DFT results

Q: What does rev-vdW-DF2 give for VZr2Se6 [P-3m1, No. 164]?
A: The net spin moment is 0.12 μB/atom.

Task: estimate the LDA (VWN) result for Ti2CS2 [I4/mmm, No. 139] (under biaxial strain of -0.5% in the (001) plane).
Answer: calculated electronic band gap 0.00 eV

Q: What does RPBE give for Li2TaNbO6 [R-3]?
A: The directionally averaged hole effective mass (harmonic mean) is 1.787 m_e.

Task: estimate the r²SCAN result for anatase-type zirconium(IV) oxide.
Answer: E_f -3.70 eV per atom
Measurements on ZrO2 (P21/c) find a formation enthalpy of -1097 kJ/mol (298 K, NIST-JANAF thermochemical tables).

Q: What does r²SCAN give for Ta2S5 [Pbam] (remark: doubtful)?
A: The directionally averaged hole effective mass (harmonic mean) is 0.690 m_e.

Task: estimate the PET-OMAD-S+D3(BJ) (machine-learned potential) result for ZnSiN2 (zinc silicon nitride) [R3m, No. 160].
Answer: elastic stiffness coefficient c44 74.00 GPa

Q: What does HSE06 give for ordered Hf0.5Zr0.5SiO4 [I-4, No. 82] (+2% [001] uniaxial strain, lateral dimensions fixed)?
A: The calculated electronic band gap is 6.12 eV.

Task: estimate the PBEsol0 result for InTaO4 [Cmmm].
Answer: calculated electronic band gap 4.82 eV

Task: estimate the PET-OMAD-S (machine-learned potential) result for InTe (indium(II) telluride) [Immm, No. 71].
Answer: K0 47 GPa
As measured, InTe (I4/mcm) has a bulk modulus of 28.7 GPa (high-pressure diffraction).

Task: estimate the SevenNet-l3i5 (machine-learned potential) result for InGa2Al3P6 [Cm, No. 8] (+1.6% [001] uniaxial strain, lateral dimensions fixed).
Answer: ΔE vs. the undeformed cell 1.864 meV per atom and stress along the uniaxial loading direction (positive for tension) 1.719 GPa

Q: What does SevenNet-0 (machine-learned potential) give for ordered PbTi0.5Hf0.5O3 [Pmm2, No. 25]?
A: The frequency of the lowest Γ-point optical mode (negative values denote imaginary frequencies) is -40.48 cm⁻¹.

Task: estimate the GGA-PBE result for Sr2HfTiO6 [Amm2] (remark: doubtful: it includes the strain energy of another functional's geometry).
Answer: E_f -3.18 eV per atom

Q: What does AM05 give for SiZrCN [P4/mmm, No. 123]?
A: The E_f is -0.41 eV per atom.

Q: What does LDA give for Ni3Ag3Al2 [Pmm2, No. 25] (+2% biaxial strain parallel to (001), zero out-of-plane strain)?
A: The density of electronic states g(E) within roughly 0.2 eV on either side of the Fermi level is 0.556 states/eV per atom, the ΔE vs. the undeformed cell is 11.61 meV per atom and the average in-plane stress (σxx + σyy)/2 (tensile > 0) is 6.630 GPa.

Task: estimate the WC result for Fe7CoPtNi5 [P4mm, No. 99] (remark: doubtful: it includes the strain energy of another functional's geometry).
Answer: E_f -0.05 eV per atom

Task: estimate the PBE0@PBE result for CaHBr (calcium hydride bromide) [P6_3/mmc, No. 194] (keeping the CaHI lattice).
Answer: calculated direct band gap 5.614 eV